How well do first-principles methods describe TlBiTe2 (R-3m)?

Density
- calculated, HSEsol: 8.19 g/cm³
- calculated, vdW-DF-cx: 8.12 g/cm³
- calculated, rev-vdW-DF2: 7.89 g/cm³
- calculated, HSE06+D3: 8.44 g/cm³
- calculated, DFT (PBE): 7.645 g/cm³
- calculated, DFT (r2SCAN): 7.78 g/cm³
- calculated, r2SCAN+rVV10: 8 g/cm³
- calculated, DFT (PBEsol): 8.221 g/cm³
- calculated, hybrid DFT (HSE06): 7.81 g/cm³
- lab: 8.15 g/cm³ (X-ray density)
- lab: 8.06 g/cm³

Lattice constant c
- calculated, hybrid DFT (HSE06): 23.76 Å
- calculated, DFT (PBEsol): 23.09 Å
- calculated, OFR2: 23.36 Å
- calculated, AM05: 23.36 Å
- calculated, DFT (r2SCAN): 23.83 Å
- calculated, PBE0: 23.94 Å
- calculated, MS2: 23.18 Å
- calculated, LAK: 24.66 Å
- calculated, DFT (PBE): 23.94 Å
- calculated, revPBE+D3: 23.28 Å
- calculated, r2SCANh: 23.87 Å
- calculated, rev-vdW-DF2: 23.54 Å
- calculated, DFT-LDA: 22.65 Å
- calculated, BEEF-vdW: 24.42 Å
- lab: 23.13 Å (F5_1)
- lab: 23.116 Å (CsCl2I type)

Lattice constant a
- calculated, vdW-DF2: 4.748 Å
- calculated, hybrid DFT (HSE06): 4.537 Å
- calculated, DFT (r2SCAN): 4.555 Å
- calculated, r2SCANh: 4.544 Å
- calculated, DFT (PBEsol): 4.501 Å
- calculated, DFT-LDA: 4.464 Å
- calculated, LAK: 4.679 Å
- calculated, BLYP: 4.714 Å
- calculated, PBE+D3: 4.511 Å
- calculated, PBE0: 4.538 Å
- calculated, SCAN: 4.536 Å
- calculated, revPBE: 4.626 Å
- calculated, rVV10: 4.617 Å
- calculated, DFT (PBE): 4.584 Å
- lab: 4.509 Å (F5_1)
- lab: 4.526 Å (CsCl2I type)
- lab: 4.527 Å (X-ray diffraction)

Melting point
- calculated, DFT (r2SCAN): 901.4 K
- lab: 535 °C, or 808 K